Benchmark for KIO3 (P1)

Band gap: calculated: DFT (r2SCAN) 3.39 eV; rSCAN 3.29 eV; PBE+D3 2.14 eV; G0W0 with spin-orbit coupling 5.34 eV; HSE06@PBE 4.01 eV; DFT (PBE) 2.77 eV | expt.: 4.02 eV (optical gap, single crystal, 298 K, optical absorption edge)
Volume: calculated: DFT (PBE) 18.69 Å³/atom; DFT (r2SCAN) 17.74 Å³/atom; PBE+D3 18.37 Å³/atom | expt.: 17.78 Å³/atom (diffraction)
Formation energy: calculated: DFT (PBE) -0.893 eV/atom; PBE+D3 -0.863 eV/atom; DFT (r2SCAN) -1.028 eV/atom | expt.: -501.4 kJ/mol, or -1.039 eV/atom (formation enthalpy, 298 K); -508.4 kJ/mol, or -1.054 eV/atom (formation enthalpy, 298 K); -121.69 kcal/mol, or -1.0554 eV/atom (formation enthalpy, 298 K)